{"formula": "RhNi2Al3", "sg": "P-3m1", "xc": "DFT-LDA", "volume [Å3/atom]": 12.0}
{"formula": "SbS", "sg": "P-3m1", "xc": "PET-OMat-S+D3(BJ) (machine-learned potential)", "volume [Å3/atom]": 25.0}
{"formula": "In4AsP2Te", "sg": "Cmmm", "xc": "rev-vdW-DF2", "volume [Å3/atom]": 24.3}
{"formula": "Ga2B6N5P3", "sg": "P3m1", "xc": "PET-OMat-S (machine-learned potential)", "volume [Å3/atom]": 9.6}
{"formula": "Al5PAs4", "sg": "I-4m2", "xc": "DFT (PBEsol)", "volume [Å3/atom]": 22.3}
{"formula": "Ga3In2Bi3Sb2", "sg": "C2", "xc": "HSE06 hybrid DFT", "volume [Å3/atom]": 33.1}
{"formula": "BaN3Cl", "sg": "P21/m", "xc": "r2SCAN meta-GGA", "volume [Å3/atom]": 19.4}
{"formula": "YCo2Ge2", "sg": "I4/mmm", "xc": "HSE06 hybrid DFT", "volume [Å3/atom]": 15.4}
{"formula": "YAg5", "sg": "F-43m", "xc": "r2SCAN meta-GGA", "volume [Å3/atom]": 19.5}
{"formula": "Ti3Fe2Zn", "sg": "P4/mmm", "xc": "DFT-LDA", "volume [Å3/atom]": 12.8}
{"formula": "BiSb3Se2Te4", "sg": "Pm", "xc": "rVV10", "volume [Å3/atom]": 32.7}
{"formula": "CuZn2AlTe4", "sg": "I-42m", "xc": "MACE-MPA-0 (machine-learned potential)", "volume [Å3/atom]": 29.1}
{"formula": "calcium metavanadate (CaV2O6)", "sg": "C2/m", "case": "+1% uniaxial strain along [001]", "xc": "r2SCAN meta-GGA", "volume [Å3/atom]": 14.2}
{"formula": "Al3AsSb2", "sg": "I-4m2", "case": "-1.5% uniaxial strain along [001]", "xc": "DFT (PBEsol)", "volume [Å3/atom]": 27.0}
{"formula": "Ta3MoN2", "sg": "P3m1", "xc": "PET-OMat-S (machine-learned potential)", "volume [Å3/atom]": 13.3}
{"formula": "PbLa2TiO6", "sg": "R-3", "xc": "SevenNet-0 (machine-learned potential)", "volume [Å3/atom]": 15.4}
{"formula": "SnSiGe2", "sg": "Pmm2", "case": "at 4.5 GPa", "xc": "DFT-LDA", "volume [Å3/atom]": 22.8}
{"formula": "B2 VRu", "sg": "Pm-3m", "case": "+1.5% uniaxial strain along [111]", "xc": "HSE06 hybrid DFT", "volume [Å3/atom]": 13.1, "experiment": "unstrained VRu (Pm-3m): volume = 13.50 Å³/atom (diffraction)"}
{"formula": "YAgNi", "sg": "Imma", "xc": "SG4", "volume [Å3/atom]": 17.7}
{"formula": "Ta2NbPd", "sg": "P4/mmm", "xc": "r²SCAN-L", "volume [Å3/atom]": 17.3}
{"formula": "ScInN2", "sg": "Pmmn", "case": "at 2 GPa", "xc": "DFT (PBEsol)", "volume [Å3/atom]": 11.8}
{"formula": "PdCuIn2", "sg": "P-3m1", "xc": "DFT (PBEsol)", "volume [Å3/atom]": 19.1}
{"formula": "BeZn3S2Se2", "sg": "Cmm2", "case": "+0.5% biaxial strain in the (001) plane", "xc": "DFT (PBEsol)", "volume [Å3/atom]": 19.4}
{"formula": "In2GeO", "sg": "R-3m", "xc": "r2SCAN meta-GGA", "volume [Å3/atom]": 19.7}